Computed values

compound; symmetry; system; method; remark; result; experiment
rhombohedral HgBe₃S₃Se; R3m, No. 160; uniaxial strain ε = +2% along [112̄0]; HSE; -; calculated smallest direct gap 2.267 eV; -
Mo2RhCo; Pmmm; +3.6% uniaxial strain along [001], other dimensions held; PET-MAD-S 1.6 (machine-learned potential); -; lowest optical phonon at the zone centre (negative if imaginary) 112.5 cm⁻¹; -
rhombohedral ordered PbS₀.₄Se₀.₆; R3̄m, No. 166; -; HISS+SOC; -; calculated band gap 0.35 eV; -
tetragonal Mg₂AuNi; P4/mmm, No. 123; -; GGA-PBEsol; -; "resistivity times mean free path, ρλ (mean over directions) 8.282 10⁻¹⁶ Ω m²; resistivity times mean free path, ρλ (in the basal plane) 8.093 10⁻¹⁶ Ω m²; resistivity times mean free path, ρλ (along c) 8.687 10⁻¹⁶ Ω m²; Poisson's ratio (Hill average) 0.362; longitudinal speed of sound in a polycrystal 4.038 km/s; transverse speed of sound in a polycrystal 1.878 km/s"; -
Nb4Ti2Mo3; P-3m1; -; MACE-MPA-0 (machine-learned potential); -; "shear modulus (Hill average) 34.94 GPa; Young's modulus (Hill average) 98.28 GPa; elastic constant C11 221.1 GPa; elastic constant C12 140.0 GPa; elastic constant C13 151.1 GPa; elastic constant C33 258.9 GPa"; -
tetragonal Au₄Ga₃; I4/mmm, No. 139; using the Au₄Al₃ cell parameters; GGA-PBEsol; -; lowest optical phonon at the zone centre (negative if imaginary) 32.07 cm⁻¹; -
orthorhombic ZrSi₂C₃; Imm2, No. 44; uniaxial strain ε = +1.5% along [010]; GGA-PBEsol; -; lowest optical phonon at the zone centre (negative if imaginary) 169.9 cm⁻¹; -
tetragonal LaTeCl; P4/nmm, No. 129; -; HSE; -; calculated band gap 1.19 eV; -
L12 TiIr3; Pm-3m; -; HSE12s; -; density of states within about 0.4 eV of the Fermi level 0.536 states/eV per atom; -
triclinic InGa₂N₂Sb; P1, No. 1; -; GGA-PBEsol; doubtful: it relaxed to a cell whose proportions differ from the given one's by over 8%; density of states within about 0.4 eV of the Fermi level 0.200 states/eV per atom; -
Al3NP2; P63mc; -; PET-MAD-S 1.6 (machine-learned potential); -; bulk modulus 98 GPa; -
orthorhombic niobium monophosphide (NbP); Pnma, No. 62; using the WP cell parameters; HSE; -; lowest optical phonon at the zone centre (negative if imaginary) 147.9 cm⁻¹; -
Mg2Cd2HgTe5; R3m; -2.4% biaxial strain in the (0001) plane; GGA-PBEsol; -; volume 33.0 Å³ per atom; -
tetragonal MnCuZn₆; P4/mmm, No. 123; (001) plane strained biaxially by +2%, remaining dimensions unchanged; GGA-PBEsol; doubtful: it relaxed to a cell whose proportions differ from the given one's by over 8%; "density of states within about 0.2 eV of the Fermi level 0.393 states/eV per atom; spin polarisation near the Fermi level -31.43 %; largest spin moment on one atom 3.081 μB; energy relative to the unstrained cell 7.414 meV/atom; mean in-plane stress, positive in tension 4.248 GPa"; -
orthorhombic Ir₂CuZn₃; Cmmm, No. 65; using the Ir₂AuZn₃ cell parameters; optB86b-vdW; -; density of states within about 0.2 eV of the Fermi level 0.214 states/eV per atom; -
tetragonal CaAuAgGe₂; I4̄m2, No. 119; -; r²SCAN+rVV10; -; energy of formation -0.40 eV per atom; -
monoclinic Ag₂BiAsO₆; C2, No. 5; uniaxial strain ε = -1.2% along [100]; PET-OMat-S (machine-learned potential); -; lowest optical phonon at the zone centre (negative if imaginary) 57.88 cm⁻¹; -
trigonal B₂NP; P3m1, No. 156; (101̄0) in-plane biaxial strain of +3%; optB88-vdW; -; "energy relative to the unstrained cell 26.01 meV/atom; mean in-plane stress, positive in tension 14.46 GPa"; -
scheelite-type scandium orthovanadate; I4₁/a, No. 88; (001) in-plane biaxial strain of +0.75%; HSE; -; calculated band gap 3.96 eV; unstrained ScVO4 (I41/amd): optical gap 3.49 eV (77 K, lowest band of the luminescence excitation spectrum)
tetragonal Al₂CTe; I4̄2d, No. 122; -; GGA-PBEsol; -; elastic Debye temperature 434.8 K; -
tetragonal V₃Sn; P4/mmm, No. 123; -; GGA-PBEsol; -; energy of formation -0.07 eV per atom; V3Sn (cubic, Pm-3n): formation enthalpy -66.9 kJ/mol (298 K)
orthorhombic YBi₃O₄Se₂; Amm2, No. 38; (001) in-plane biaxial strain of +0.5%; GGA-PBEsol; -; "lowest optical phonon at the zone centre (negative if imaginary) 58.97 cm⁻¹; mean electronic relative permittivity 10.62; long-wavelength refractive index (mean over directions) 3.258"; -
trigonal ordered Cd₀.₃₇₅Hg₀.₆₂₅S₀.₇₅Se₀.₂₅; P3m1, No. 156; -; HSE; -; volume 26.7 Å³ per atom; -
3R-indium(II) selenide; -; -; PBEsol+D3; -; volume 28.5 Å³ per atom; -
KF; Fm-3m; -1.6% biaxial strain in the (111) plane; HSE; -; "lattice constant a 5.346 Å; density 2.528 g/cm³; mean distance to the nearest neighbour 2.673 Å; shortest distance from F to its first shell of neighbours 2.673 Å; longest distance from F to its first shell of neighbours 2.673 Å; strain normal to the (111) plane 1.388 %"; "unstrained KF (carobbiite, Fm-3m): density 2.524 g/cm³ (calculated from X-ray cell); unstrained KF (rock-salt, Fm-3m): a = 5.34 Å (powder X-ray diffraction)"
monoclinic MgAgGaTe₃; Cm, No. 8; -; GGA-PBEsol; -; "shear modulus (Hill average) 13.76 GPa; Young's modulus (Hill average) 37.31 GPa; Poisson's ratio (Hill average) 0.356; longitudinal speed of sound in a polycrystal 3.438 km/s; transverse speed of sound in a polycrystal 1.626 km/s"; -
trigonal Sn₆STe₅; P3̄m1, No. 164; (101̄0) in-plane biaxial strain of -4.5%; HSE; -; calculated band gap 0.00 eV; -
TaTi3Si4; Pm; -; DFT-LDA; -; density of states within about 0.2 eV of the Fermi level 0.502 states/eV per atom; -
tetragonal Pt₃Zn; I4/mmm, No. 139; -; HSE; -; volume 14.9 Å³ per atom; Pt3Zn (Pm-3m): volume 14.75 Å³/atom (diffraction)
monoclinic BaPbC₄N₄S₄; C2, No. 5; -; r²SCAN; -; volume 20.4 Å³ per atom; -
SiO2; C2221; +1.5% uniaxial strain along [001]; r²SCAN; -; calculated band gap 6.27 eV; unstrained SiO2 (quartz, P3121): band gap 9.0 eV (approximate)
NaS; Cmce; -; r²SCAN; without LO-TO splitting; top optical phonon 469 cm⁻¹; NaS (P63/mmc): highest zone-centre phonon 450 cm⁻¹ (powder, Raman)